* Bi₃AsSe₃ (R3m, #160): SCAN computed smallest direct gap 1.434 eV
* Cs₂IBr (P4/mmm, #123): SCAN computed smallest direct gap 4.513 eV
* kyanite (Al₂SiO₅), pressure: 1.5 GPa: DFT (PBEsol) computed smallest direct gap 5.730 eV; vs expt.: Al2SiO5 (kyanite, P-1) at ambient pressure: band gap 9.4 eV (300 K, normal-incidence specular reflectance)
* ZrSiC2 (R3m), +2.25% uniaxial strain along [0001]: DFT-LDA computed smallest direct gap 0.872 eV
* wurtzite indium(III) antimonide, -1% biaxial strain parallel to (0001): r2SCAN meta-GGA (remark: doubtful: the gap is so narrow that the bands may be crossed or inverted) computed smallest direct gap 0.093 eV; vs expt.: unstrained InSb (ZnS type, F-43m): band gap 0.17 eV (298 K)
* InAlO₃ (R-3c, #167), in the unit cell of LaAlO₃: DFT-LDA computed smallest direct gap 1.515 eV
* InScN₂ (P4/mmm, #123): WC computed smallest direct gap 0.797 eV
* SnGe3Si2N8 (Imm2), +2% biaxial strain in the (001) plane, other dimensions held: HSE06@PBE computed smallest direct gap 2.999 eV
* ScZnAlC₂ (P-4m2, #115), pressure: 12 GPa: DFT (PBEsol) computed smallest direct gap 0.400 eV
* Cu₂HOI (Pnma, #62), pressure: 16 GPa: DFT-LDA (remark: doubtful: the gap is so narrow that the bands may be crossed or inverted) computed smallest direct gap 0.304 eV
* In2Al3P4As (R3m), on the lattice of Ga2Al3P4As: B3LYP computed smallest direct gap 3.357 eV
* In2Ge2O5 (P-3m1): rev-vdW-DF2 computed smallest direct gap 0.430 eV
* In₃GaP₃As (R3m, #160), +1% biaxial strain parallel to (0001): LAK computed smallest direct gap 0.832 eV
* ZrTiSe₄ (Pmmn, #59): DFT (PBE) (remark: doubtful: the gap is so narrow that the bands may be crossed or inverted) computed smallest direct gap 0.276 eV
* rhombohedral germanium monoselenide: DFT (PBE) computed smallest direct gap 0.477 eV; vs expt.: GeSe (orthorhombic layered, Pnma): smallest direct gap 1.21 eV (300 K, photoreflectance)
* zinc-blende gallium antimonide, -1.6% axial strain in the [001] direction: r2SCAN meta-GGA computed smallest direct gap 0.342 eV; vs expt.: unstrained GaSb (zinc blende, F-43m): band gap 0.81 eV (0 K, low-temperature photoluminescence)